cubic ordered Ba0.5Sr0.5HfO3 (Fm-3m), -3.6% biaxial strain in the (001) plane by PBE -> V/N 13.9 Å3/atom
Ca3Ga8 (Immm), +2% biaxial strain in the (001) plane by PBEsol -> V/N 21.4 Å3/atom
monoclinic ordered Cd0.2Hg0.2Zn0.6Te (Cm), +3% uniaxial strain along [001] by Stillinger-Weber (force field) -> V/N 30.7 Å3/atom
rhombohedral AgCrSSe (R3m), at 6 GPa by PBE -> V/N 18.5 Å3/atom
rhombohedral Ni3Cu3Sn2 (R3m) by MACE-MPA-0 (machine-learned potential) -> V/N 13.6 Å3/atom
Nb2Mo2SSe7 (P3m1), +1% biaxial strain in the (0001) plane by GFN1-xTB (tight binding) -> V/N 18.8 Å3/atom
rhombohedral PdAu (R-3m) by PET-OMAD-S (machine-learned potential) -> V/N 15.7 Å3/atom
monoclinic Fe3Pt2Ni5 (C2/m), +4.5% biaxial strain in the (001) plane by PBE -> V/N 12.6 Å3/atom
trigonal Au5Hg (P3m1) by PET-OMAD-S (machine-learned potential) -> V/N 17.6 Å3/atom
trigonal Pb3HfZrTiO9 (P3m1), -1% biaxial strain in the (0001) plane by r2SCAN -> V/N 13.6 Å3/atom
orthorhombic Rb2PtS2 (Immm), +3% biaxial strain in the (001) plane by PET-OMAD-S (machine-learned potential) -> V/N 26.8 Å3/atom [experimental value: unstrained Rb2PtS2 (Immm): volume = 26.33 Å³/atom (diffraction)]
monoclinic IrPt3Si4 (Pm) by PET-OMat-S (machine-learned potential) -> V/N 15.1 Å3/atom